Q: What does HSE give for 3R-copper gallium oxide?
A: The calculated widest gap near the Fermi level is 2.428 eV and the calculated gap between filled and empty levels is 2.428 eV.
Experiment gives CuGaO2 (R-3m) a band gap of 2.55 eV (powder, optical absorption).

Q: What does RS-DDH give for orthorhombic CdAg₂SiS₄ [Pmn2₁]?
A: The calculated widest gap near the Fermi level is 2.370 eV and the calculated gap between filled and empty levels is 2.370 eV.
When CdAg2SiS4 (Pmn21) is measured, the band gap is 2.56 eV (powder, diffuse reflectance).

Q: What does HSE give for Mo substituting for Mg in chalcopyrite MgSiAs2 [I-42d] (1 in 10)?
A: The calculated widest gap near the Fermi level is 1.136 eV and the calculated gap between filled and empty levels is 1.136 eV.
In the lab, undoped MgSiAs2 (I-42d) shows a band gap of 1.83 eV.

Task: estimate the HSE result for orthorhombic K₂HN₃C₃O₃ [Cmcm].
Answer: calculated widest gap near the Fermi level 5.982 eV and calculated gap between filled and empty levels 5.982 eV
When it is measured, the optical gap is 4.94 eV (UV absorption cut-off edge).